First-principles data

Mn3Rh4Ti (P4/mmm) | r2SCAN | calculated band gap: 0.00 eV
As2CrNaO7 (C2) | r²SCAN+U shifted to the HSE06 gap | refractive index at long wavelengths: 1.80 | electronic permittivity: 3.24 | refractive index at 589 nm: 1.83 | birefringence at long wavelengths: 0.042 | birefringence at 589 nm: 0.044 | Abbe number: 40
Am3Ga4LaO12 (Pm) | r2SCAN | other spins edge below the valence band top: 2.18 eV | other spins edge above the conduction band bottom: 2.04 eV
F5PtTl2 (Immm) | r2SCAN | nearest neighbours (Pt–F): 1.98 Å | nearest neighbours (Tl–F): 2.74 Å
As2Cr3Fe3Ge (P-62m) | r2SCAN | volume: 14.2 Å³ per atom
Mo7Nb9 (Pm-3m) | r2SCAN | reflectance (450 nm): 58 % | reflectance (550 nm): 56 % | reflectance (633 nm): 57 % | reflectance (650 nm): 58 %
Nb5Mo4Rh (P4/mmm) | r2SCAN | unscreened plasma energy of free electrons: 4.92 eV | least unscreened plasma energy over polarisations: 4.06 eV | lowest plasmon: 11.16 eV | plasmonic quality −ε1/ε2 at 633 nm: 0.35 | sunlight absorbed by an opaque piece: 33 % | daylight through a 10 nm film: 18 %
Pa2PuRb2Te6 (C2/m) | r²SCAN+rVV10 | nearest neighbours (Pa–Te): 3.11 Å | nearest neighbours (Pu–Te): 3.19 Å | nearest neighbours (Rb–Te): 3.63 Å
La2Rh4Zn3 (Cmce) | r2SCAN | resistivity times mean free path along worst axis: 35.4 ×10⁻¹⁶ Ω m²
Ca3NiIn3Ge2 (P-62m) | r2SCAN | plasma frequency: 3.15 eV | rms Fermi velocity: 5.86 ×10⁵ m/s | resistivity times mean free path: 30.9 ×10⁻¹⁶ Ω m² | lowest plasma frequency: 3.02 eV | highest plasma frequency: 3.40 eV | resistivity times mean free path along best axis: 24.9 ×10⁻¹⁶ Ω m²
TlZn2F5 (Cmcm) | r2SCAN | calculated band gap: 3.75 eV
In3O2Sc9 (P-3m1) | r2SCAN | volume: 19.1 Å³ per atom
RbBiCoF6 (P3) | r²SCAN+U | energy above hull: 74 meV/atom | density: 5.04 g/cm³ | formation energy with spin-orbit coupling: -2.525 eV/atom
Mg2Co5P3 (Cmc21) | r2SCAN | calculated band gap: 0.00 eV
C24H34CoN2O10 (P-1) | r²SCAN+rVV10 | mean Bader charge (N): -1.34 e | mean Bader charge (H): 0.15 e | mean Bader charge (Co): 1.40 e | mean Bader charge (C): 0.37 e | mean Bader charge (O): -1.26 e
Au7Cu3Pd (P3m1) | r2SCAN | field gradient Vzz (Cu): -3.11 ×10²¹ V/m² | field gradient's asymmetry (Cu): 0.41 | quadrupole coupling size (Cu): 16.6 MHz | highest NQR line (Cu): 8.51 MHz
SrPdCu (Imma) | r2SCAN | colour CIELAB (L*): 79 | colour CIELAB (a*): -1 | colour CIELAB (b*): 4 | colour CIELAB (C*): 4
BaSrPt4Sn2 (P-6m2) | r2SCAN | states at the Fermi level: 0.44 per eV per atom
Y4SeS3 (Pm-3m) | HSE06 | calculated band gap: 0.00 eV
rubidium iron molybdate (RbFeMo2O8) (P-3) | r²SCAN+U | largest spin moment within a sphere: 4.05 μB [experiment: ordered moment = 3.9 μB (for Fe)]
C12H14N2O2S (P2_1) | r²SCAN+rVV10 | nearest neighbours (C–S): 1.69 Å
Al2Ni4Zr3 (C2/m) | r2SCAN | width of hyperbolic range: 0.00 eV | mean interband ε2 from 800 to 2500 nm: 44
K2Rh2SnO6 (C2/m) | r2SCAN | mean electron mass: 2.30 electron masses
In3Rh2Zr3 (P-62m) | r2SCAN | nearest neighbours (Zr–Rh): 2.78 Å | nearest neighbours (Rh–In): 2.93 Å
perovskite KO3U | r²SCAN+U | energy above hull: 0.0 meV/atom | density: 6.75 g/cm³
HfNi5Sc4 (P4/mmm) | r2SCAN | energy of formation: -0.46 eV per atom
B2Rh5SiY2 (P4/mbm) | r2SCAN | absorption of a small sphere in water (400 to 700 nm): 13 μm²/μm³ | absorption of a small sphere in water (700 to 1350 nm): 6.2 μm²/μm³
La4PtGa (P21/m) | r2SCAN | net spin moment (with spin-orbit coupling): 0.48 μB per formula unit
CaCoSi (P4/nmm) | r²SCAN+rVV10 | plasma frequency: 3.92 eV | rms Fermi velocity: 4.90 ×10⁵ m/s | resistivity times mean free path: 16.1 ×10⁻¹⁶ Ω m² | lowest plasma frequency: 3.64 eV | highest plasma frequency: 4.42 eV | resistivity times mean free path along best axis: 13.4 ×10⁻¹⁶ Ω m²
CoFePdPt (I-4m2) | r2SCAN | log moment slope with log volume: 0.36 | hydrostatic bulk modulus: 201 GPa
O3Rb2Sn2 (R-3m) | r2SCAN | bulk over shear modulus: 1.31 | longitudinal sound speed: 3.59 km/s | transverse sound speed: 2.21 km/s | mean sound speed: 2.44 km/s | Debye temperature: 254 K | minimum lattice thermal conductivity: 0.55 W/(m K)
Bi12Pd4Sr (Im-3) | r²SCAN+rVV10 | shear modulus: 18.3 GPa | Young's modulus: 50.4 GPa | Poisson ratio: 0.38 | density: 10.3 g/cm³ | hydrostatic bulk modulus: 69.8 GPa | universal anisotropy index: 1.3